C15 YbIr2 was studied in HSE06 hybrid DFT (remark: 4f levels left out), where its calculated Eg equals 0.00 eV.

Ag4Hf2S4TeSe [Cm] was studied in PET-OMAD-S (machine-learned potential), where its shear modulus (VRH average) equals 16.10 GPa, its E_Hill equals 42.19 GPa, its ω_max(Γ) of the simulation cell equals 336.5 cm⁻¹, its E_mix (ref. Ag2HfS2Se and Ag2HfS2Te, both C2/m) equals 8.541 meV atom⁻¹, its Voigt-Reuss-Hill Poisson ratio ν_VRH equals 0.310 and its aggregate compressional wave velocity VP equals 2.958 km/s.

A (11-20)-oriented surface of Sc3Zr [P-6m2] (slab thickness = 6.5 Å) was studied in HISS, where its density of states within about 0.2 eV of the Fermi energy equals 1.077 states/eV per atom.

Within DFT (PBEsol), neutral antisite copper on the selenium sublattice (Cu_{Se}) in Sr2Cu2SSeF2 [P4mm] (32-site supercell) (remark: doubtful) is found to have a total spin moment per cell of 1 Bohr magnetons.

A (001)-oriented surface of lisiguangite (CuPtBiS3) (slab thickness = 12.5 Å) was studied in vdW-DF2, where its E_vac − E_CBM equals 4.50 eV.

Within DFT-LDA, a neutral sulfur-site vacancy (V_{S}) (next to 2 Sn and 1 Ti) in TiSn2PtS8 [P2/m] (24-atom supercell, referenced to the pure elements) (remark: doubtful: it includes the strain energy of another functional's geometry) is found to have an E_form of 1.29 eV.

Within r2SCAN meta-GGA, a slab cut parallel to the (100) plane of V2WSi2 (approximately 10 Å thick, indexed in the ordered unit cell, with Ta on the outermost V sites) is found to have a density of states within about 0.2 eV of the Fermi energy of 0.599 states/eV per atom.

A sheet of WSTe [R3m] (1 layer) was studied in PBEsol+D3(BJ)+SOC, where its average electron effective mass equals 0.67 mₑ.

Bromine incorporated on the sulfur sublattice (Br_{S}) (site 1 of 4) in YInGeS4 [P21] (substitution level 1/16) was studied in HSE06 hybrid DFT, where its calculated widest band gap in the vicinity of the Fermi level equals 0.976 eV, its calculated HOMO-LUMO energy gap ΔEHL equals 0.976 eV, its total spin moment per cell equals 1 Bohr magnetons and its largest single-site spin moment (m_max) equals 0.225 Bohr magnetons.

A neutral antimony-site vacancy (V_{Sb}) in Zr6IrSb2 [P31m] (27-site supercell) was studied in DFT-LDA, where its density of states within about 0.4 eV of the Fermi energy equals 0.995 states/eV per atom.

A neutral In-on-Ga antisite (site 2 of 3) in InGa3N4 [R3m] (32-atom cell) was studied in RS-DDH, where its calculated widest band gap in the vicinity of the Fermi level equals 1.638 eV and its calculated HOMO-LUMO energy gap ΔEHL equals 1.638 eV. Measurements on In0.25Ga0.75N (alloy, wurtzite, P63mc) find a band gap of 2.71 eV (film, spectroscopic ellipsometry).

Within r2SCAN+D3(BJ)-ATM, a (010)-oriented surface of BaI2O6 [C2/c] (slab thickness = 7.9 Å) is found to have an E_vac − E_CBM of 2.99 eV.

MgNi2O4 [C2/m] was studied in HISS, where its largest single-site spin moment (m_max) equals 0.914 Bohr magnetons.

Mg4SnGeO8 [F-43m] was studied in PBEsol+D3(BJ) (remark: doubtful: it includes the strain energy of another functional's geometry), where its formation energy from the elements equals -2.41 eV atom⁻¹.

Ga substituting for Zn (6-fold site) in Au6Zn8Sn [R-3] (1 in 16) was studied in HSE06 hybrid DFT, where its ΔE_sub equals 0.04 eV.

Within N12, a neutral In vacancy (site 1 of 2) in CsKIn2I4 [P2/m] (32-atom cell, from the pure elements) (remark: doubtful: it includes the strain energy of another functional's geometry) is found to have an E_form of 0.79 eV.